First-principles data

Compound  Space group  Case  experiment  Functional  Remark  Result
Ti2V3CN4  No. 187  -  -  HSE06  -  total magnetic moment per atom 0.1 Bohr magnetons per atom
Na3In2GaO6  No. 162  ε_[0001] = -1%, uniaxial  -  optB88-vdW  -  theoretical minimum direct band gap 2.362 eV
TiPt2Se5Te  No. 8  cell parameters taken from ZrPt2Se5Te  -  evGW@r²SCAN  -  theoretical minimum direct band gap 1.128 eV
Li4CuNBrCl  No. 44  ε_biax = +1% in the (010) plane  -  r²SCAN  -  εs 9
ScIrPtSn  No. 119  -  -  PBEsol  -  electron-phonon resistivity at 300 K 28 μΩ·cm
SnO2  I-4  -  SnO2 (rutile, P42/mnm): band gap = 3.8 eV (powder, UV-vis-NIR diffuse reflectance)  HSE06  -  theoretical minimum direct band gap 4.098 eV
Nb2H  No. 21  -  -  SCAN  -  theoretical band gap Eg 0.0 eV
RbTl2NbSe4  No. 121  -  -  WC  -  reciprocal of the direction-averaged inverse hole effective mass 0.565 mₑ
La7In  No. 225  ε_[110] = +4.5%, uniaxial  -  r²SCAN  -  mean atomic volume 35 Å³/atom
N  P42/mnm  -  -  rev-vdW-DF2  -  structural energy difference relative to the Immm form -3.34 meV atom⁻¹
CsLaS2  No. 160  -  -  PBEsol  without LO-TO splitting  highest phonon wavenumber at q = 0 (without LO–TO splitting) 239 cm^-1
Al2LaInSi  No. 107  -  -  r²SCAN  -  electron-phonon resistivity at 300 K 40 μΩ·cm